DFT results

When CdSnZn2Te4 (I-4) is calculated with PBEsol+D3(BJ), the wavenumber of the lowest-lying optical phonon at the Brillouin zone centre (negative if imaginary) is 14.75 cm^-1.
We ran HSE06+D3(BJ) on trigonal TiSnPtTe6 (P3m1) and found that its computed band gap is 0.0 eV.
We ran HSE06 on rhombohedral zinc metasilicate (R3c) and found that its computed direct band gap is 5.790 eV and its directionally averaged hole effective mass (harmonic mean) is 2.073 m_0.
When tetragonal Ga4NSb2As (I-42m) is calculated with PBEsol, the mean atomic volume is 22 Å³ per atom.
When tetragonal CaZn3Al4 (P4/mmm) is calculated with r2SCAN, the unit cell dimension a is 4.198 Å, the c is 8.358 Å, the crystallographic density Dx is 3.880 g/cm³ and the mean distance to the closest neighbouring atom is 2.613 Å.
As measured, MoO2 (P42/mnm) has a volume of 11.02 Å³/atom (diffraction). When rutile MoO2 (P42/mnm) is calculated with r2SCAN, the mean atomic volume is 11 Å³ per atom.
When Zr2RuSi2 (Immm) is calculated with PBEsol, the vL (polycrystal) is 6.770 km s⁻¹, the polycrystalline transverse sound velocity is 3.834 km s⁻¹ and the θD from elastic constants is 499.6 K.
When tetragonal Ta3Pd2Zn (P4mm) is calculated with LDA, the mean density of states in a window of roughly ±0.2 eV centred on EF is 0.761 states/eV per atom.